First-principles data

Within DFT-PBE, Nb4CN3 [Pm-3m] (remark: without LO-TO splitting) is found to have a top optical phonon of 552 cm-1.
Within MACE-MPA-0 (machine-learned potential), Ba2AgSb [Fm-3m] (+1% biaxial strain in (110), no Poisson relaxation) (remark: without LO-TO splitting) is found to have a top optical phonon of 88 cm-1.
L12 Ni3Fe [Pm-3m] (7.5 GPa) was studied in MACE-MPA-0 (machine-learned potential) (remark: without LO-TO splitting), where its top optical phonon equals 293 cm-1.
Ge3Si3N8 [R3] was studied in DFT-PBEsol (remark: without LO-TO splitting), where its top optical phonon equals 902 cm-1.
Within DFT-r2SCAN, L10 TiGa (under biaxial strain of +1.2% in the (001) plane) (remark: without LO-TO splitting) is found to have a top optical phonon of 272 cm-1.
NaCuSc2Te4 [P4/mmm] was studied in PET-OMAD-S (machine-learned potential) (remark: without LO-TO splitting), where its top optical phonon equals 254 cm-1.
Within DFT-PBE, cubic BaF2 [Fm-3m] (remark: doubtful; without LO-TO splitting) is found to have a top optical phonon of 211 cm-1. Experiment gives BaF2 (Fm-3m) a highest zone-centre phonon of 240.9 cm⁻¹ (fluorite, single crystal, 300 K, Raman spectroscopy).
ScLuO3 [R-3c] was studied in DFT-PBEsol (remark: without LO-TO splitting), where its top optical phonon equals 619 cm-1.
Bi2Sb2Se3Te3 [Pm] was studied in PET-MAD-S 1.6+D3(BJ) (machine-learned potential) (remark: without LO-TO splitting), where its top optical phonon equals 183 cm-1.
AsTaO4 [Cmmm] was studied in DFT-PBEsol (remark: without LO-TO splitting), where its top optical phonon equals 733 cm-1.
OsBC [P-6m2] was studied in PET-OMat-S (machine-learned potential) (remark: without LO-TO splitting), where its top optical phonon equals 1175 cm-1.
InGaN2 [P-4m2] was studied in DFT (LDA) (remark: without LO-TO splitting), where its top optical phonon equals 622 cm-1.